[the study of a defect in HSE06 (with r²SCAN+rVV10's lattice and size correction)] HgCdTeSe (R3m), Te vacancy: donor level below the CBM (HSE06) = 0.08 eV, deepest defect transition level measured from the nearer of the VBM and CBM (HSE06) = 0.08 eV
[r²SCAN+rVV10] Li2Ag5Cd5 (C2/m, No. 12): shear modulus μ = 25 GPa, Young's modulus = 68 GPa
[r²SCAN] Y4Ni3Ir (Pmm2, No. 25): atomic volume = 20.5 Å³/atom
[the study of adsorption in HSE06 (starting from r²SCAN's structures)] LuSc(BO3)2 (R-3, No. 148), (10-14) slab, slab: large: ΔE_ads(H2O) at the HSE06 level = -1.22 eV
[r²SCAN, against HSE06's band edges] Be2GeSiN4 (I-4, No. 82), Co replacing Si: donor level below the CBM = 2.95 eV, defect acceptor level above the valence band edge = 2.25 eV, distance of the deepest charge transition level from the closer band edge = 2.25 eV
[r²SCAN+rVV10] MgHg2Se3 (Imm2), interstitial Cu (remark: may include the filling of a band): Cu binding energy (one added atom) = -1.27 eV
[r²SCAN+rVV10] CuGeAsTe (I212121, No. 24): atomic volume = 24.0 Å³/atom
[r²SCAN+rVV10] AgGaI4 (I-4, No. 82): atomic volume = 38.3 Å³/atom
[r²SCAN] CuZn8Ta15N32 (P1, No. 1): ΔHf = -0.85 eV per atom
[the study of a defect (r²SCAN, against HSE06's band edges)] ZnHfN2 (P3m1, No. 156), C in an interstitial position: E_f(defect) at EF = (EV + EC)/2 for the most favorable chemical potentials = 4.13 eV, energy to form the interstitial from its elemental reservoir at a mid-gap Fermi level = 4.13 eV
[r²SCAN] cristobalite-type boron arsenate: atomic volume = 11.4 Å³/atom; vs expt.: volume 11.26 Å³/atom (diffraction)
[HSE06 with spin-orbit coupling] CdS2O7 (cadmium disulfate) (P21/c, No. 14): calculated energy band gap = 6.32 eV
[r²SCAN+D4] SmThPo6 (Amm2, No. 38): mass density = 9.78 g/cm³, E_hull (compound itself excluded from the hull) = -15 meV atom⁻¹, Fermi-level density of states = 0.21 per eV per atom
[r²SCAN+rVV10] Gd2HgO4 (C2/m, No. 12), (010) slab: ionization energy (IE) calculated with a semilocal XC functional = 5.08 eV, electron affinity χ from a semilocal functional = 2.41 eV
[DD-RSH-CAM with spin-orbit coupling] NaInSi2O6 (C2/c, No. 15): calculated excess of the smallest direct bandgap over the fundamental bandgap at the DD-RSH-CAM level = 0.15 eV
[r²SCAN] V36Rh17C18Sb (P-6m2): shear modulus μ = 113 GPa, Young's modulus = 294 GPa